Task: estimate the HSEsol result for MnCo (space group Pm-3m, #221).
Answer: density of states within about 0.2 eV of the Fermi energy 0.859 states/eV per atom, spin polarization near the Fermi level -77.27 % and maximum site-projected spin moment 3.732 μB

Task: estimate the optB88-vdW+SOC result for GaMn (space group Pm-3m, #221).
Answer: density of states within about 0.2 eV of the Fermi energy 1.055 states/eV per atom, maximum site-projected spin moment 2.797 μB and max. abs. orbital moment on a single atom 0.038 μB

Task: estimate the BEEF-vdW result for Cr2Ni3AuPd2 (space group Fmmm).
Answer: net spin moment 0.70 μB/atom

Task: estimate the r2SCAN meta-GGA result for CsKLi2Te2 (space group P4mm).
Answer: cell parameter a 4.939 Å, cell parameter along the c axis 8.283 Å, crystal density 3.626 g/cm3, average distance from each atom to its closest neighbor 3.133 Å and mean Li–neighbor distance (4 nearest neighbors) 2.887 Å

Q: What does HSE06 hybrid DFT give for Mo4Ti4C3N (space group I4mm, #107)?
A: The volume per atom is 12.1 A^3/atom.

Q: What does HISS give for MoAs2 (space group C2/m) (+6.75% shear strain between [001] and [010])?
A: The theoretical band gap E_g is 0.00 eV.
In experiments on unstrained MoAs2 (C2/m), the band gap is 0 eV (a metal, no gap).

Q: What does r2SCAN meta-GGA give for AgIn2NiBiSb (space group C2)?
A: The volume per atom is 22.0 A^3/atom.

Task: estimate the DFT (PBEsol) result for ZnAgSbO4 (space group I-4, #82).
Answer: K_0 39 GPa

Task: estimate the vdW-DF-cx result for Pd2InAl (space group P4/mmm) (remark: doubtful).
Answer: average electron speed at the Fermi level 8.144 10⁵ m/s

Task: estimate the r2SCAN meta-GGA result for CdK2Br3Cl (space group Cm, #8).
Answer: volume per atom 31.4 A^3/atom

Task: estimate the DFT (PBEsol) result for AgYSSe (space group Cmm2, #35) (+2.25% uniaxial strain along [010]) (remark: without LO-TO splitting).
Answer: highest phonon wavenumber at q = 0 (without LO–TO splitting) 305 cm^-1

Q: What does HSE06 hybrid DFT give for MoW2Nb2Ta (space group Amm2, #38)?
A: The density of states within about 0.2 eV of the Fermi energy is 0.571 states/eV per atom.

Q: What does r2SCAN meta-GGA give for NbAg3S4 (space group I-43m, #217) (remark: without LO-TO splitting)?
A: The highest phonon wavenumber at q = 0 (without LO–TO splitting) is 404 cm^-1.

Q: What does r2SCAN meta-GGA give for Na3KO2 (space group P-4m2, #115)?
A: The harmonic mean of the directional hole effective masses is 4.336 m0.

Task: estimate the r2SCAN+D3(BJ) result for SnSSe (space group P63mc, #186).
Answer: cell parameter a 3.743 Å, cell parameter along the c axis 12.14 Å, crystal density 5.179 g/cm3 and average distance from each atom to its closest neighbor 2.627 Å

Task: estimate the MACE-MPA-0 (machine-learned potential) result for ScNi2Ge2 (space group I4/mmm, #139).
Answer: volume per atom 15.1 A^3/atom

Task: estimate the DFT (PBEsol) result for Al3AuRh2Zr3 (space group P-62m, #189) (remark: without LO-TO splitting).
Answer: highest phonon wavenumber at q = 0 (without LO–TO splitting) 332 cm^-1

Task: estimate the r2SCAN meta-GGA result for Mg2GeO4 (space group Fd-3m, #227) (+1.2% uniaxial strain along [001]).
Answer: theoretical band gap E_g 4.00 eV
In experiments on Mg2GeO4 (spinel, Fd-3m), the optical gap is 5.1 eV (film, spectroscopic ellipsometry).

Q: What does r2SCAN meta-GGA give for Al3GaSb2Bi2 (space group Fmm2)?
A: The mean Al–neighbor distance (4 nearest neighbors) is 2.714 Å.

Q: What does DFT (PBEsol) give for V3Mo3Al2C4 (space group P3m1) (remark: without LO-TO splitting)?
A: The highest phonon wavenumber at q = 0 (without LO–TO splitting) is 710 cm^-1.

Q: What does HSE06 hybrid DFT give for GaScYN3 (space group P3m1, #156) (+0.5% uniaxial strain along [1-100])?
A: The theoretical direct band gap is 2.902 eV.

Task: estimate the DFT (PBEsol) result for SrCaAlTaO6 (space group F-43m).
Answer: K_0 185 GPa

Q: What does DFT (PBEsol) give for Nb5W (space group C2/m) (remark: without LO-TO splitting)?
A: The highest phonon wavenumber at q = 0 (without LO–TO splitting) is 220 cm^-1.

Q: What does MACE-MPA-0 (machine-learned potential) give for WVTi (space group P3m1, #156)?
A: The E_form is -0.02 eV per atom.

Q: What does r2SCAN meta-GGA give for AgSbTe2 (space group Pnma, #62)?
A: The volume per atom is 33.0 A^3/atom.
When AgSbTe2 (P4/mmm) is measured, the volume is 27.91 Å³/atom (293 K, diffraction).

Q: What does PBEsol+D3(BJ) give for CuSiSO2 (space group Pmc21, #26) (remark: doubtful: it includes the strain energy of another functional's geometry)?
A: The mixing energy relative to CuSiO3 and CuSiS3 in the Pmma structure is 5.164 meV atom⁻¹.

Q: What does r2SCAN-L give for Zr4C2SbP (space group P-6m2, #187)?
A: The E_form is -1.05 eV per atom.

Q: What does HSE06 hybrid DFT give for SrV2PdSe8 (space group P-3)?
A: The volume per atom is 24.8 A^3/atom.

Task: estimate the HSE06 hybrid DFT result for Cr2Ti3 (space group R-3m, #166) (on the lattice of Ti3Mo2).
Answer: density of states within about 0.2 eV of the Fermi energy 0.391 states/eV per atom

Task: estimate the HSE06 hybrid DFT result for Ti2CuAl3 (space group R-3m) (+1.5% biaxial strain in the (11-20) plane) (remark: without LO-TO splitting).
Answer: highest phonon wavenumber at q = 0 (without LO–TO splitting) 515 cm^-1

Task: estimate the PET-MAD-S 1.6 (machine-learned potential) result for hexagonal-diamond Ge (+3% uniaxial strain along [1-100]).
Answer: strain energy per atom 6.180 meV atom⁻¹ and σ (uniaxial, tension positive) 2.927 GPa

Q: What does MACE-MPA-0 (machine-learned potential) give for Zn3PbS4 (space group P-43m, #215)?
A: The volume per atom is 23.6 A^3/atom.